First-principles data

Q: What does r2SCAN give for the FeMgF4 (100) surface in #65 (10.0 Å film) (remark: doubtful: it includes the strain energy of another functional's geometry)?
A: The surface energy σ is 0.58 J m-2.

As measured, Mo3Ge (Pm-3n) has a = 4.93 Å (cubic).
Q: What does LDA give for A15 Mo3Ge?
A: The a is 4.875 angstrom.

Task: estimate the r2SCAN result for the ferroelectric orthorhombic hafnium oxide (100) surface (10.4 Å film).
Answer: E_vac − E_VBM 7.42 eV

Task: estimate the r2SCAN result for the Cu2Co (100) surface in #139 (3.7 Å film) (remark: doubtful: it includes the strain energy of another functional's geometry).
Answer: surface energy σ 1.99 J m-2

When Sn4Ni3 (C2/m) is measured, a = 12.214, b = 4.06, c = 5.219 Å (diffraction, on the paper's own axes) and the density is 8.65 g/cm³ (298 K).
Q: What does PBEsol give for Sn4Ni3 in #12?
A: The a is 12.12 angstrom, the unit-cell parameter b is 4.034 angstrom, the c-axis length is 5.187 angstrom, the density is 8.838 g/cm³, the average nearest-neighbor distance ⟨d_NN⟩ is 2.570 angstrom and the conventional unit cell angle β is 105.3 °.

Task: estimate the r2SCAN result for the point defect V_Sn^0 (site 1 of 2) in SnC (tin carbide) in #186 (32-atom cell, C-rich).
Answer: E_f 7.40 eV

Q: What does WC give for a (111) film of Fe (about 8 Å thick, with Ru for the outermost Fe)?
A: The electronic DOS in a window of about ±0.2 eV centered on the Fermi energy is 1.522 states/eV per atom, the spin polarization near the Fermi level is -0.65 % and the maximum site-projected spin moment is 0.061 μ_B.

Task: estimate the r2SCAN result for Al5Cu4Ni in C2/m (remark: doubtful: it includes the strain energy of another functional's geometry).
Answer: mixing energy relative to AlCu and AlNi in the C2/m structure -7.288 meV/atom

Task: estimate the PET-OMat-S (machine-learned potential) result for the point defect Cu_Sn in PbSn3Se4 in #221 (1 in 12).
Answer: energy of substitution 1.41 eV

Task: estimate the SevenNet-0 (machine-learned potential) result for ScCu3In2O6 in C2/m.
Answer: VRH shear modulus G 29.61 GPa and Young's modulus (Voigt–Reuss–Hill average) 82.50 GPa

Q: What does HSE06@PBE give for the (11-20) surface of K2Be2AsP in P-6m2 (7.6 Å film)?
A: The calculated bandgap energy is 2.31 eV.

Task: estimate the LAK result for Pb4SSe2Te in #47.
Answer: E_f -0.65 eV/atom

When the (110) surface of GaP (F-43m) is measured, the ionisation energy is 6.01 eV ((110) face).
Q: What does HSE06 give for the zinc-blende gallium phosphide (110) surface (5.8 Å film)?
A: The E_vac − E_VBM is 5.85 eV.

Task: estimate the PBE result for a film with its surfaces parallel to the (110) planes of WO2 (tungsten dioxide) (about 10 Å thick).
Answer: electron work function 4.83 eV

Task: estimate the MACE-MPA-0 (machine-learned potential) result for Fe4MgLiO8 in #216 (remark: not the ground state).
Answer: θ_D from the mean sound velocity 575.8 K

Task: estimate the PET-OMAD-S (machine-learned potential) result for the ZnCdS2 (11-20) surface in #160 (7.9 Å film).
Answer: surface energy σ 0.37 J m-2

Q: What does HSE06@PBE give for the point defect N_O (next to 2 Mg and 2 Zn) in Zn2MgO3 in #36 (5.56% N)?
A: The calculated gap between the highest occupied and lowest unoccupied levels is 1.414 eV, the total spin moment m_s of the cell is 1 μ_B and the maximum site-projected spin moment is 0.228 μ_B.

Experimentally, Y2O3 (Ia-3) has a band gap of 5.6 eV (approximate).
Q: What does HSE06@PBE give for Y2O3 (yttrium oxide) in #167?
A: The calculated bandgap energy is 6.10 eV.

Task: estimate the PBE result for the point defect Ge_As in a sheet of TaAsBr (14.3% Ge).
Answer: z_max − z_min of the atomic positions 3.531 angstrom, ⟨d_NN⟩ (dopant site, 3-fold coordination) 2.595 angstrom and relative change in area per atom 0.958 %

Task: estimate the PBEsol result for a (001) film of CaSi (about 10 Å thick) (remark: doubtful).
Answer: electronic DOS in a window of about ±0.2 eV centered on the Fermi energy 0.253 states/eV per atom

Q: What does LDA give for Ga2Al2SbAs3 in #35?
A: The E_f is -0.32 eV/atom.

Q: What does SevenNet-0 (machine-learned potential) give for Al5Co4NbTi2 in #6?
A: The E_f is -0.43 eV/atom.

Q: What does PBE give for Ti4SnZrHf2O16 in #5?
A: The harmonic mean of the directional hole effective masses is 2.315 m₀ and the max. Γ phonon freq. (computed cell) is 753.0 cm^-1.

Q: What does PBE give for a vanadium-on-Hg substitution (next to 4 Te) in Hg3STe2 in #156 (1 in 12) (remark: doubtful: it includes the strain energy of another functional's geometry)?
A: The energy of substitution is 0.68 eV.